Computed values

PBEsol gives AlIrAgCu in P3m1 (on the lattice of RuIrAgCu) a phonon-induced electrical resistivity parallel to the basal plane at 300 K of 12.80 μΩ·cm, a c-axis electron-phonon resistivity at 300 K of 12.96 μΩ·cm, an electron-phonon coupling constant λ of 0.407 and a 300 K electron mean free path of 8.700 nm.

PBEsol gives hexagonal TaN in P-62m a phonon-induced electrical resistivity parallel to the basal plane at 300 K of 10.63 μΩ·cm, a c-axis electron-phonon resistivity at 300 K of 10.85 μΩ·cm, an electron-phonon coupling constant λ of 0.113 and a 300 K electron mean free path of 33.49 nm. As measured, TaN (P-62m) has a resistivity of 128 μΩ cm (ε).

PBEsol gives tetragonal Ru2Al3 in I4/mmm a phonon-induced electrical resistivity parallel to the basal plane at 300 K of 6.739 μΩ·cm, a c-axis electron-phonon resistivity at 300 K of 22.51 μΩ·cm, an electron-phonon coupling constant λ of 0.165 and a 300 K electron mean free path of 21.36 nm.

PBEsol gives trigonal SrAl2Ge2 in P-3m1 (remark: doubtful) a phonon-induced electrical resistivity parallel to the basal plane at 300 K of 53.84 μΩ·cm, a c-axis electron-phonon resistivity at 300 K of 160.6 μΩ·cm, an electron-phonon coupling constant λ of 0.194 and a 300 K electron mean free path of 13.67 nm.

r2SCAN gives MoP in P-6m2 a phonon-induced electrical resistivity parallel to the basal plane at 300 K of 12.53 μΩ·cm, a c-axis electron-phonon resistivity at 300 K of 9.105 μΩ·cm, an electron-phonon coupling constant λ of 0.278 and a 300 K electron mean free path of 10.65 nm.

r2SCAN gives cubic NiSi2 in Fm-3m (-2.25% uniaxial strain along [001]) a phonon-induced electrical resistivity parallel to the basal plane at 300 K of 11.16 μΩ·cm, a c-axis electron-phonon resistivity at 300 K of 12.37 μΩ·cm, an electron-phonon coupling constant λ of 0.269 and a 300 K electron mean free path of 14.16 nm. As measured, unstrained NiSi2 (Fm-3m) has a resistivity of 50 μΩ cm and a resistivity of 50 μΩ cm (295 K).

PBEsol gives hexagonal NbP in P-6m2 a phonon-induced electrical resistivity parallel to the basal plane at 300 K of 32.79 μΩ·cm, a c-axis electron-phonon resistivity at 300 K of 16.69 μΩ·cm, an electron-phonon coupling constant λ of 0.126 and a 300 K electron mean free path of 17.97 nm. Experiment gives NbP (I41md) a resistivity of 73 μΩ cm (300 K). Experiment gives NbP (non-centrosymmetric tetragonal, I41md) a resistivity of 33 μΩ cm (single crystal, 300 K, electrical transport).

PBEsol gives anti-CdI2-type Ta2C (+3% uniaxial strain along [0001]) a phonon-induced electrical resistivity parallel to the basal plane at 300 K of 16.47 μΩ·cm, a c-axis electron-phonon resistivity at 300 K of 14.95 μΩ·cm, an electron-phonon coupling constant λ of 0.181 and a 300 K electron mean free path of 16.93 nm. Experimentally, unstrained Ta2C (P-3m1) has a resistivity of 49 μΩ cm (293 K).

PBEsol predicts that Pd in Fm-3m (+2.25% biaxial strain in the (001) plane, other dimensions held) has a phonon-induced electrical resistivity parallel to the basal plane at 300 K of 9.969 μΩ·cm, a c-axis electron-phonon resistivity at 300 K of 10.28 μΩ·cm, an electron-phonon coupling constant λ of 0.380 and a 300 K electron mean free path of 6.523 nm. As measured, unstrained Pd (Fm-3m) has a resistivity of 10.8 μΩ cm (bulk value). As measured, unstrained Pd (fcc, Fm-3m) has a resistivity of 10.2 μΩ cm (298 K).

PBEsol predicts that tetragonal Hf2Al in I4/mcm has a phonon-induced electrical resistivity parallel to the basal plane at 300 K of 66.61 μΩ·cm, a c-axis electron-phonon resistivity at 300 K of 36.06 μΩ·cm, an electron-phonon coupling constant λ of 0.559 and a 300 K electron mean free path of 2.797 nm.

PBEsol gives tetragonal Hf2Ge in I4/mcm (-2.4% biaxial strain in the (001) plane) a phonon-induced electrical resistivity parallel to the basal plane at 300 K of 30.23 μΩ·cm, a c-axis electron-phonon resistivity at 300 K of 12.79 μΩ·cm, an electron-phonon coupling constant λ of 0.274 and a 300 K electron mean free path of 8.702 nm. In the lab, unstrained Hf2Ge (I4/mcm) shows a resistivity of 40 μΩ cm (polycrystal, 293 K, four-probe).

PBEsol predicts that tetragonal TiMoGe4 in P4/mmm has a phonon-induced electrical resistivity parallel to the basal plane at 300 K of 17.92 μΩ·cm, a c-axis electron-phonon resistivity at 300 K of 28.25 μΩ·cm, an electron-phonon coupling constant λ of 0.323 and a 300 K electron mean free path of 8.534 nm.

PBEsol predicts that CuAl2 in P-3m1 has a phonon-induced electrical resistivity parallel to the basal plane at 300 K of 4.598 μΩ·cm, a c-axis electron-phonon resistivity at 300 K of 9.222 μΩ·cm, an electron-phonon coupling constant λ of 0.285 and a 300 K electron mean free path of 19.19 nm. In the lab, CuAl2 (I4/mcm) shows a resistivity of 6 μΩ cm. In the lab, CuAl2 (body-centered tetragonal, I4/mcm) shows a resistivity of 8 μΩ cm.

PBEsol predicts that ZrInN2 in P4/nmm (2 + 2 superlattice) has a phonon-induced electrical resistivity parallel to the basal plane at 300 K of 19.56 μΩ·cm, a c-axis electron-phonon resistivity at 300 K of 106.7 μΩ·cm, an electron-phonon coupling constant λ of 0.561 and a 300 K electron mean free path of 12.23 nm.

r2SCAN gives tetragonal WNbGeSi3 in P4mm (remark: doubtful) a phonon-induced electrical resistivity parallel to the basal plane at 300 K of 13.56 μΩ·cm.

PBEsol gives tetragonal ZrGeSb in P4/nmm a phonon-induced electrical resistivity parallel to the basal plane at 300 K of 14.46 μΩ·cm, a c-axis electron-phonon resistivity at 300 K of 63.10 μΩ·cm, an electron-phonon coupling constant λ of 0.307 and a 300 K electron mean free path of 10.28 nm.